Simulation summary

Measurements on Li (P63/mmc) find a volume of 21.34 Å³/atom (78 K, diffraction). When hcp Li [P63/mmc] is calculated with HSE03, the volume is 20.7 Å³/atom.
When the (0001) surface of Mg2CuAl [P63/mmc] (12.6 Å film) is calculated with vdW-DF (remark: doubtful: it includes the strain energy of another functional's geometry), the surface energy is 0.85 J/m2.
When a neutral Zn-on-Zr antisite defect (Zn_Zr) in Zr2Zn3Al3 intermetallic [Pmmm] (periodic cell with 32 atoms) is calculated with HSE06, the density of states within about 0.4 eV of the Fermi level is 0.265 states/eV per atom.
We ran PBEsol on neutral N in an interstitial position (N_i) in UPd5Al2 intermetallic [Fmmm] (32-atom supercell, referenced to the pure elements) and found that its formation energy is -0.12 eV.
We ran r2SCAN on Nb substituting for Zr in ZrAuZn4 [P6/mmm] (1 in 6) and found that its density of states within about 0.4 eV of the Fermi level is 0.380 states/eV per atom.
We ran PBEsol+SOC on a (110) film of Co2Pt (about 7 Å thick ({100} on the underlying cubic axes)) and found that its magnetic moment is 1.31 μB/atom.
When SrLa4Pt4 [I4/m] is calculated with SevenNet-l3i5 (machine-learned potential), the lowest optical phonon at the zone centre (negative if imaginary) is 28.15 cm⁻¹.
When Ca4GeS5 [I4] is calculated with HSE06, the calculated band gap is 2.95 eV.